First-principles data

With hybrid DFT (HSE06), we obtain for wurtzite SiGe in P63mc (+3.6% biaxial strain in the (0001) plane, other dimensions held) a calculated direct band gap of 0.520 eV. With DFT (PBE), we obtain for C15 HfZn₂ (under biaxial strain of +1.6% in the (001) plane, other dimensions fixed) a DOS near EF (about ±0.2 eV) of 1.132 states/eV per atom. With DFT (PBE), we obtain for α-Mg (under biaxial strain of +4.5% in the (101̄0) plane, other dimensions fixed) a calculated bandgap of 0.0 eV. As measured, unstrained Mg (hex, P63/mmc) has a band gap of 0 eV (a metal, no gap). Calculations on Al₃NP₂ in P3m1 with DFT (LDA) yield a formation energy from the elements of -0.7 eV per atom. Calculations on zinc-blende InP with DFT (PBEsol) (remark: without LO-TO splitting) yield a top zone-centre optical mode of 296 cm-1. Experimentally, it has a highest zone-centre phonon of 305 cm⁻¹ (zinc blende, single crystal, 300 K, Raman scattering). Calculations on Li₃Ga₂ intermetallic in R3̄m with DFT (PBEsol) yield a ρλ product along [001] of 17.92 10⁻¹⁶ Ω m². With DFT (PBE), we obtain for antifluorite Na₂Te (ε_[110] = -0.8%, uniaxial) an atomic volume of 33 A^3/atom. When unstrained Na2Te (Fm-3m) is measured, the volume is 32.42 Å³/atom (diffraction). With DFT (PBEsol), we obtain for L10 AgPd in P4/mmm a polycrystalline longitudinal sound velocity of 4.429 km/s, a polycrystalline transverse sound velocity of 2.106 km/s and a Debye temperature from elastic constants of 282.8 K. With DFT (PBEsol), we obtain for InSb-I a B0 of 43 GPa. Experiment gives it a bulk modulus of 47 GPa (zincblende). With SevenNet-0 (machine-learned potential), we obtain for NiAs-type NiS (under an applied pressure of 10 GPa) (remark: doubtful: it relaxed to a cell whose proportions differ from the given one's by over 8%) an atomic volume of 12 A^3/atom. In the lab, NiS (P63/mmc) at ambient pressure shows a volume of 13.60 Å³/atom (diffraction). Calculations on hexagonal GaN (under biaxial strain of +1.6% in the (112̄0) plane, other dimensions fixed) with PBE+D3 yield an energy relative to the unstrained structure of 7.549 meV per atom and a mean in-plane stress (negative in compression) of 6.485 GPa. With DFT (PBE), we obtain for AlB2-type ScB₂ an atomic volume of 10 A^3/atom. In the lab, it shows a volume of 10.08 Å³/atom (diffraction). Calculations on delta′-NbN in P6₃/mmc (ε_biax = +2% in the (0001) plane) with DFT (PBE) yield a ρ0λ within the basal plane of 23.29 10⁻¹⁶ Ω m², a ρλ product along [001] of 15.78 10⁻¹⁶ Ω m², an energy relative to the unstrained structure of 17.75 meV per atom and a mean in-plane stress (negative in compression) of 12.64 GPa. With PET-OMAD-S (machine-learned potential), we obtain for CdZnSe2 in P-4m2 (-3% uniaxial strain along [001], other dimensions held) an energy relative to the unstrained structure of 5.452 meV per atom and a σ (uniaxial, tension positive) of -2.348 GPa. With DFT (PBEsol), we obtain for Hf₂Ge (hafnium germanide) in I4/mcm a DOS near EF (about ±0.2 eV) of 0.391 states/eV per atom, an isotropically averaged Drude plasma energy of 3.834 eV, a basal-plane Drude plasma energy ħω_p of 2.939 eV, a Drude plasma energy ħω_p along the c axis of 5.180 eV, a direction-averaged resistivity scaling figure of merit (ρ0λ) of 17.25 10⁻¹⁶ Ω m² and a ρ0λ within the basal plane of 26.52 10⁻¹⁶ Ω m². With DFT (LDA), we obtain for InAl₂P₂N in I4̄m2 an atomic volume of 17 A^3/atom. Calculations on alpha-LaC₂ (under biaxial strain of +2% in the (001) plane, other dimensions fixed) with DFT (r2SCAN) yield a DOS near EF (about ±0.2 eV) of 0.326 states/eV per atom, a Fermi velocity averaged over the Fermi surface of 7.542 10⁵ m/s, an isotropically averaged Drude plasma energy of 5.737 eV, a basal-plane Drude plasma energy ħω_p of 5.164 eV, a Drude plasma energy ħω_p along the c axis of 6.738 eV and a direction-averaged resistivity scaling figure of merit (ρ0λ) of 12.82 10⁻¹⁶ Ω m². With PET-OMAD-S (machine-learned potential), we obtain for delafossite ScCuO₂ in R3̄m a B0 of 143 GPa. With DFT (PBEsol), we obtain for BAlN₂ in P3m1 (remark: doubtful) a directionally averaged lattice thermal conductivity κL at 300 K of 32.18 W m-1 K-1, a lattice thermal conductivity κ⊥ (normal to c) at 300 K of 26.58 W m-1 K-1, a lattice contribution to the c-axis thermal conductivity at 300 K of 43.39 W m-1 K-1 and a directionally averaged lattice thermal conductivity at 300 K without isotope scattering of 32.48 W m-1 K-1. Calculations on SiO₂ in I4₁/amd with rigid-ion Morse (force field) (remark: doubtful: it relaxed to a cell whose proportions differ from the given one's by over 8%) yield an E − E_rutile of 12.84 meV per atom. With WC, we obtain for Zr₃V intermetallic in Fm3̄m (remark: doubtful: it includes the strain energy of another functional's geometry) a mixing energy relative to V and Zr in the Im3̄m structure of 124.1 meV per atom. Calculations on LiAgCl₂ (lithium silver chloride) in P4/mmm with r2SCAN+D3(BJ) yield an electron band mass of 0.32 m₀. Calculations on AlWC₂ (aluminum tungsten carbide) in P6̄m2 with DFT (PBE) yield an atomic volume of 12 A^3/atom. With DFT (PBEsol), we obtain for HfMo₂ intermetallic in Fd3̄m a theoretical density of 11.69 g/cm³, a ⟨dNN⟩ of 2.802 Å, a length of lattice vector a of 7.495 Å and a Mo-site bond length averaged over the 6 nearest neighbours of 2.650 Å. As measured, it has a = 7.555 Å (η, MgCu2 type). As measured, HfMo2 (phase not stated) has a density of 11.5 g/cm³ (approximate).